Simulation summary

[DFT (PBEsol)] Al3InN4 in No. 221: atomic volume = 9.6 Å3/atom
[MACE-MPA-0 (machine-learned potential)] YGa5N6 in No. 8: atomic volume = 12.6 Å3/atom
[SevenNet-l3i5 (machine-learned potential)] ScInAl2N4 in No. 10: atomic volume = 10.3 Å3/atom
[DFT (PBEsol)] TaW2Mo2 in No. 12, +0.8% equibiaxial strain in (001): atomic volume = 16.0 Å3/atom
[DFT (PBEsol)] GeSi3 in No. 160, -0.75% equibiaxial strain in (0001): atomic volume = 20.4 Å3/atom
[DFT (PBEsol)] α-WO3 in No. 130, at a pressure of 4 GPa: atomic volume = 12.9 Å3/atom [measured: WO3 (P4/ncc) at ambient pressure: volume = 13.74 Å³/atom (diffraction)]
[WC] LiSb in No. 123: atomic volume = 21.2 Å3/atom
[revPBE] CsSnI2Br in No. 123, +0.8% equibiaxial strain in (001): atomic volume = 49.9 Å3/atom